Computed values

| Crystal | Symmetry | Case | Functional | Remark | Result | expt. |
|---|---|---|---|---|---|---|
| Y6BiO12 | R-3 | -2.4% uniaxial strain along [0001], other dimensions held | DFT-r2SCAN | - | lowest optical-branch frequency at the BZ center (negative for an imaginary mode) 130.4 cm^-1 | - |
| NbPt2S2Se4 | P3m1 | - | revTPSS | - | density of states within about 0.2 eV of the Fermi energy 0.345 states/eV per atom | - |
| lithium thiogallate | I-42d | - | r²SCAN0 | - | theoretical direct gap E_g,dir 5.234 eV | LiGaS2 (orthorhombic Pna21): band gap = 4.15 eV (single crystal, optical absorption) |
| Au4Sn | I4/m | - | MACE-MPA-0 (machine-learned potential) | - | highest zone-center phonon frequency of the computed cell 100.0 cm^-1 | - |
| Sc2InAlN4 | Pm | +1.5% biaxial strain in the (010) plane | GW (G₀W₀@HSE06) | - | theoretical band-gap energy 3.08 eV | - |
| Zr2CuAs4 | P-4m2 | +1.5% biaxial strain in the (001) plane, other dimensions held | DFT-r2SCAN | - | mean nearest-neighbour distance 2.623 Å; shortest Cu–neighbor distance in the first coordination shell 2.409 Å; maximum distance from Cu to its first-shell neighbors 2.409 Å | - |
| TiVTa2C4 | P2/m | - | DFT-PBEsol | - | cell volume per atom 10.2 Å^3/atom | - |
| Li2BaSrSb2 | P-3m1 | on the lattice of Li2BaCaSb2 | DFT-r2SCAN | - | theoretical band-gap energy 0.67 eV | - |
| BaMg2O3 | Immm | +1.6% biaxial strain in the (100) plane | PBE0 | - | theoretical band-gap energy 5.41 eV | - |
| CuAu2Zn | I-4m2 | - | DFT-r2SCAN | - | room-temperature resistivity 6.8 uOhm cm | - |
| ZrTiC2 | P-3m1 | on the lattice of ZrTiN2 | DFT-r2SCAN | - | room-temperature resistivity 25.6 uOhm cm | - |
| CsBaCO3F | P-6m2 | - | EV93 | - | ⟨ε_∞⟩ 2.449; zero-frequency electronic refractive index (directional average) 1.565; birefringence (n_e − n_o) -0.105 | - |
| Na2RuBr6 | R-3 | - | rVV10 | - | bulk elastic modulus 20 GPa | - |
| AgZnAsO4 | I-4 | +1.5% biaxial strain in the (001) plane, other dimensions held | HSE06+BSE | - | binding energy E_bind of the lowest momentum-direct exciton 0.654 eV; E_opt (first bright exciton) 2.729 eV; 589 nm refractive index with excitonic contributions included 1.935 | - |
| Sc2InGaN4 | P3m1 | -0.8% uniaxial strain along [0001] | DFT-PBEsol | - | energy relative to the unstrained structure 0.264 meV per atom; tension-positive uniaxial stress -0.615 GPa | - |
| Zn3WN4 | I-42m | - | DFT-r2SCAN | doubtful | hole eff. mass (directional harmonic avg.) 0.857 m0 | - |